DFT results

| crystal | symmetry | case | theory | remark | calculated band gap Eg [eV] | experimental value |
|---|---|---|---|---|---|---|
| CsAlBiH | P3m1 | - | HISS+SOC | - | 0.9 | - |
| AuAl | Pnma | (1 0 0) slab, 15.5 Å slab | v2-sregTM | - | 0.0 | bulk AuAl (monoclinic B31, P21/m): band gap = 0 eV (metallic, no gap) |
| RbCuMnS2 | I-4m2 | - | mBJ | - | 1.4 | - |
| YHf5N6 | C2/m | (010) surface, 14.5 Å film | r2SCAN+SOC | - | 0.0 | - |
| Ti3NbC2N2 | R3m | (11-20) slab, 7.6 Å slab | HSE06 | - | 0.0 | - |
| CdTe | Pnma | (0 0 1) slab, 15.3 Å slab | PBEsol | - | 1.0 | bulk CdTe (F-43m): band gap = 1.51 eV (single crystal, 300 K, optical absorption) |
| Li4OCl2 | I4/mmm | - | r2SCAN | - | 6.0 | - |
| YFeCrSi2 | I-4m2 | (100) surface, 7.7 Å film | PBEsol | - | 0.0 | - |
| La2CrAl3 | P63/mmc | (10-10) slab, 4.9 Å slab | HSE06 | - | 0.0 | - |
| Ba2AuP | R-3m | (11-20) slab, 13.9 Å slab | HSE06 | - | 1.0 | - |
| Y2FeIrGa4 | Amm2 | - | HSE06 | not the ground state | 0.0 | - |
| CaCuP2 | - | (100)-oriented film, around 10 Å in thickness, indices relative to the ordered structure's axes, outermost Ca exchanged for Sr | r2SCAN | - | 0.0 | - |